HSE03 predicts that cubic CaCu<sub>4</sub>In intermetallic (space group F-43m, No. 216) (+1.5% [001] uniaxial strain) has a theoretical energy band gap of 0.0 eV. optB88-vdW predicts that tetragonal Ti<sub>2</sub>TaLi intermetallic (space group P4/mmm, No. 123) has a theoretical energy band gap of 0.0 eV. HSE predicts that rhombohedral Mg<sub>4</sub>HgSSe<sub>4</sub> (space group R3m, No. 160) has a theoretical energy band gap of 1.7 eV. HSE gives CuTaO3 (space group R-3c) a theoretical energy band gap of 2.2 eV. Experiment gives it a band gap of 2.23 eV (powder, diffuse reflectance).